Calculated properties

We ran PET-OMat-S (machine-learned potential) on AlMoNb<sub>2</sub> (P4/mmm) and found that its heat of formation is -0.16 eV/atom.
We ran PBEsol on Nb2MoCrN4 (P-6m2) and found that its near-Fermi-level density of states (DOS, window half-width ≈ 0.2 eV) is 0.437 states/eV per atom, its arithmetic mean of the Voigt and Reuss shear moduli is 223.5 GPa, its Young's modulus E in the Hill approximation is 552.3 GPa, its stiffness matrix element C11 is 597.1 GPa, its stiffness matrix element C12 is 193.7 GPa and its stiffness matrix element C13 is 194.7 GPa.
When Cu<sub>3</sub>Ni<sub>2</sub>Pd<sub>2</sub> (R3m) is calculated with PBEsol, the near-Fermi-level density of states (DOS, window half-width ≈ 0.2 eV) is 1.008 states/eV per atom, the spin polarization near E<sub>F</sub> is -42.76 % and the maximum local spin moment is 0.548 μB.
When Hf2MnIn (P4/mmm) is calculated with PET-OMat-S (machine-learned potential), the lowest optical-branch frequency at the BZ center (negative for an imaginary mode) is 68.00 cm⁻¹.
When Mg<sub>5</sub>SSe<sub>5</sub>Zn (R3) is calculated with PET-MAD-S 1.6 (machine-learned potential), the bulk modulus K is 51 GPa.
When AsCsMg<sub>4</sub>N<sub>2</sub> (P4/mmm) is calculated with PBEsol, the photon energy at which the absorption coefficient reaches 10 μm⁻¹ is 2.332 eV, the power reflection coefficient at 589 nm is 25.99 %, the index of refraction n for 589 nm light is 3.050, the Im(ñ) at 589 nm is 0.285, the index of refraction n for 193 nm light is 1.721 and the Im(ñ) at 193 nm is 2.070.
When AgBi (Cmcm) (in the AgSn lattice) is calculated with r²SCAN, the mean nearest-neighbor separation is 2.871 angstrom and the ⟨d<sub>NN</sub>⟩ (Bi site, 7-fold coordination) is 2.998 angstrom.
We ran PBEsol on Ni7Ag (Fmm2) and found that its near-Fermi-level density of states (DOS, window half-width ≈ 0.2 eV) is 1.781 states/eV per atom, its spin polarization near E<sub>F</sub> is -80.51 % and its maximum local spin moment is 0.604 μB.
We ran PBEsol on pyrite-type zinc dioxide (under uniaxial strain of +3% in the [111] direction, other dimensions fixed) and found that its elastic strain energy is 6.040 meV per atom and its uniaxial tensile stress (negative in compression) is 7.188 GPa.
We ran r²SCAN on FScSe (C2/m) and found that its calculated E<sub>g</sub>^dir is 1.993 eV.
We ran PBEsol on DyPd5Ge2 (Immm) and found that its total magnetic moment per atom is 0.58 μB/atom.
We ran r²SCAN on Pd2AlGe (P21/c) and found that its near-Fermi-level density of states (DOS, window half-width ≈ 0.4 eV) is 0.250 states/eV per atom.
We ran HSE06 on O<sub>3</sub>RuYb (Pnma) (remark: doubtful) and found that its calculated band gap is 0.86 eV.
When BeP2 (P21/c) (at 10 GPa) is calculated with HSE06, the volume is 14.6 Å3/atom.
We ran r2SCAN+D4 on SSb (P-3m1) (-0.5% biaxial strain parallel to (0001)) and found that its elastic strain energy is 0.370 meV per atom and its mean biaxial stress (tension positive) is -0.458 GPa.
When C4H5N3O2 (P1) (at 2 GPa) is calculated with rVV10 (remark: doubtful), the effective mass of electrons is 2.93 mₑ.
When PtPdAgGa (P4mm) is calculated with HSE06, the near-Fermi-level density of states (DOS, window half-width ≈ 0.2 eV) is 0.215 states/eV per atom, the mean Fermi speed is 10.78 10⁵ m/s, the arithmetic mean of the Voigt and Reuss shear moduli is 52.56 GPa, the Young's modulus E in the Hill approximation is 141.1 GPa, the stiffness matrix element C11 is 234.0 GPa and the stiffness matrix element C12 is 99.40 GPa.
We ran r²SCAN on Cd<sub>2</sub>SSnTe<sub>2</sub> (Imm2) and found that its calculated density is 6.488 g/cm3, its mean nearest-neighbor separation is 2.874 angstrom, its a is 4.208 angstrom, its b-axis length is 6.104 angstrom, its unit cell dimension c is 12.57 angstrom and its ⟨d<sub>NN</sub>⟩ (Cd site, 6-fold coordination) is 2.988 angstrom.
We ran PBEsol on Al<sub>3</sub>N<sub>4</sub>Sc (P-43m) and found that its calculated band gap is 3.17 eV.
When C<sub>18</sub>H<sub>10</sub>I<sub>2</sub>N<sub>2</sub> (P2<sub>1</sub>/c) is calculated with SCAN (remark: doubtful: it includes the strain energy of another functional's geometry), the heat of formation is -0.03 eV/atom.
We ran N12-SX on AuBiSn (I4mm) and found that its near-Fermi-level density of states (DOS, window half-width ≈ 0.2 eV) is 0.324 states/eV per atom.
We ran r²SCAN on Co<sub>4</sub>Cu<sub>3</sub> (I4/mmm) (in the Co<sub>4</sub>Pt<sub>3</sub> lattice) and found that its polycrystalline transverse sound velocity is 2.428 km s⁻¹ and its Debye temperature from elastic constants is 342.9 K.
When Ti2Ni2Au (P4/mbm) is calculated with AM05 (remark: doubtful: it includes the strain energy of another functional's geometry), the heat of formation is -0.47 eV/atom.
When ferroelectric LiNbO3 (R3c) is calculated with LDA (remark: doubtful), the effective mass of electrons is 1.30 mₑ.
We ran r²SCAN on CoPd<sub>3</sub> (P6<sub>3</sub>/mmc) (+0.75% biaxial strain parallel to (0001)) and found that its total magnetic moment per atom is 0.79 μB/atom. In the lab, unstrained CoPd3 (alloy, Fm-3m) shows a saturation moment per atom of 0.85 μB (magnetic induction).
When Bi<sub>2</sub>CdSn<sub>2</sub> (I4/mmm) is calculated with r²SCAN, the heat of formation is 0.24 eV/atom.
We ran r²SCAN on Cu<sub>12</sub>NbTi<sub>2</sub> (I4/m) (external pressure of 15 GPa) and found that its near-Fermi-level density of states (DOS, window half-width ≈ 0.4 eV) is 0.496 states/eV per atom.
When BaInMn<sub>4</sub>O<sub>7</sub> (F-43m) is calculated with PBEsol, the volume is 13.4 Å3/atom.
When C<sub>20</sub>H<sub>10</sub>N<sub>2</sub> (P-1) is calculated with rVV10, the volume is 9.9 Å3/atom. In experiments on it, the volume is 10.24 Å³/atom (100 K, diffraction).
When InNb<sub>2</sub>Rh<sub>2</sub> (I4/mmm) is calculated with HSE12s (remark: doubtful: it relaxed to a cell whose proportions differ from the given one's by over 8%), the volume is 16.7 Å3/atom.
We ran PBEsol on BaLa2Fe (R-3m) and found that its lowest optical-branch frequency at the BZ center (negative for an imaginary mode) is -80.19 cm⁻¹.
When BaLaMn<sub>2</sub>S<sub>5</sub> (P4/mmm) (+1.5% equibiaxial strain in (001), other strain components zero) is calculated with PBEsol, the mean nearest-neighbor separation is 2.537 angstrom, the min. S–1NN distance is 2.311 angstrom and the largest S–ligand distance in the first coordination shell is 2.395 angstrom.